Calculated properties

According to r2SCAN+U, CFeNa<sub>3</sub>O<sub>7</sub>P (P2<sub>1</sub>/m) has an atomic volume of 12 A^3/atom. In the lab, it shows a volume of 11.76 Å³/atom (diffraction).
According to the RPA on formation and cohesion (on PBEsol's orbitals), S<sub>6</sub>SnTe<sub>2</sub> (R-3) (remark: from white Sn) has a RPA-calculated E<sub>form</sub> of -0.12 eV/atom.